* TaMoRuCo (Pmmm): PET-OMat-S (machine-learned potential) (remark: without LO-TO splitting) top optical phonon 233 cm-1
* LaBiRu2O6 (P4/mmm): DFT-r2SCAN (remark: doubtful: it includes the strain energy of another functional's geometry) energy of formation -1.54 eV/atom
* defect stannite zinc indium selenide: PBEsol+D3 energy of formation -0.58 eV/atom
* Sr2NbZrO6 (P4/mmm): MACE-MPA-0 (machine-learned potential) shear modulus (Hill average) 76.87 GPa, Young's modulus (Hill average) 198.4 GPa, elastic constant C11 254.7 GPa, elastic constant C12 137.1 GPa, elastic constant C13 81.04 GPa, elastic constant C33 314.0 GPa
* YMn₂O₄ (I4₁/a): DFT-PBE (remark: not the ground state) volume 11.4 Å³/atom
* ordered Cd₀.₅Zn₀.₅S₀.₅Se₀.₅ (R3m): DFT-PBEsol lowest optical phonon at the zone centre (negative if imaginary) 47.27 cm⁻¹
* AlB₅N₄P₂ (Cm), at 4 GPa: r2SCAN+rVV10 calculated smallest direct gap 1.682 eV
* bcc tungsten: DFT-r2SCAN volume 16.0 Å³/atom; vs experiment: volume 15.85 Å³/atom (diffraction)
* Mg₃Au (P6₃/mmc): DFT-PBEsol volume 19.9 Å³/atom; vs experiment: volume 19.72 Å³/atom (diffraction)
* hafnium germanate (I4̄m2): DFT-PBEsol volume 12.2 Å³/atom; vs experiment: HfGeO4 (I41/a): volume 10.34 Å³/atom (diffraction)
* ilmenite zinc metastannate: PET-MAD-S 1.6 (machine-learned potential) lowest optical phonon at the zone centre (negative if imaginary) 121.3 cm⁻¹
* LuIn₂AlO₆ (R3): SevenNet-l3i5 (machine-learned potential) (remark: without LO-TO splitting) top optical phonon 619 cm-1
* HfMoO₅ (C2/m), Cm order with 86% unlike pairs: DFT-PBEsol density 5.975 g/cm³, mean distance to the nearest neighbour 1.874 Å, lattice constant a 7.709 Å, lattice constant b 7.730 Å, lattice constant c 6.927 Å, β of the conventional cell 107.4 °
* Cs₃SbAsBr₉ (P3m1), on the lattice of Cs3SbAsI9: HSE06@PBE calculated smallest direct gap 3.009 eV
* ordered Sn₀.₅Ge₀.₅O₂ (Cmmm), -1% biaxial strain in the (001) plane: DFT-PBE longest distance from O to its first shell of neighbours 2.084 Å, strain normal to the (001) plane 0.703 %
* Mn2SbPb (P-6m2), -1% biaxial strain in the (0001) plane: PET-OMat-S (machine-learned potential) volume 21.4 Å³/atom
* TaWNi₆ (P6̄m2): revPBE calculated band gap 0.00 eV
* V3As2Se3 (P-62m), +4.5% shear strain between [0001] and [1-100]: DFT-PBEsol (remark: not the ground state) net moment 0.39 μB/atom
* barium disulfide (Cmce): PBE+D3(BJ) energy relative to the I4/mmm structure -21.47 meV/atom
* W₂MoCrC₄ (Cm): DFT-r2SCAN density 11.76 g/cm³, mean distance to the nearest neighbour 2.141 Å, lattice constant a 5.763 Å, lattice constant b 11.13 Å, lattice constant c 5.741 Å, β of the conventional cell 120.1 °
* ordered MnSb₀.₇₅As₀.₂₅ (P6̄m2): revTPSS net moment 1.63 μB/atom
* PtNi₃ (C2/m), no spin: AM05 energy relative to the ferromagnetic start 42.40 meV per Ni atom
* GeSi3 (R3m), +2.4% biaxial strain in the (0001) plane, other dimensions held: DFT-PBEsol mean distance to the nearest neighbour 2.396 Å, shortest distance from Si to its first shell of neighbours 2.368 Å, longest distance from Si to its first shell of neighbours 2.435 Å
* β-quartz silica, +1% uniaxial strain along [0001]: DFT-PBEsol energy relative to the unstrained cell 0.415 meV/atom, uniaxial stress, positive in tension 1.002 GPa
* Mn₂Ag₃Ni₃ (P4̄m2): MACE-MPA-0 (machine-learned potential) volume 14.4 Å³/atom
* TaNbCN (P3m1), at 7.5 GPa: DFT-PBEsol density of states within about 0.2 eV of the Fermi level 0.386 states/eV per atom, mean Fermi velocity 4.729 10⁵ m/s
* TiFeO₃ (R3c), on the lattice of ScFeO3: r2SCAN+rVV10 net moment 0.80 μB/atom
* ordered W₀.₅Mo₀.₅Te₂, nanosheet, +1.2% biaxial strain in its plane: revTPSS hole mass (harmonic mean over directions) 0.510 m_e
* Li₂PtGa (F4̄3m): MS2 density of states within about 0.2 eV of the Fermi level 0.334 states/eV per atom, mean Fermi velocity 8.799 10⁵ m/s
* dicobalt silicide (Fm3̄m): DFT (LDA) volume 11.5 Å³/atom; vs experiment: Co2Si (Pnma): volume 10.89 Å³/atom (diffraction)
* ordered Cd₀.₅Hg₀.₅I₂, nanosheet: revPBE calculated band gap 1.43 eV
* SnSi₁₁ (R3), +3% biaxial strain in the (0001) plane: DFT (LDA) volume 21.7 Å³/atom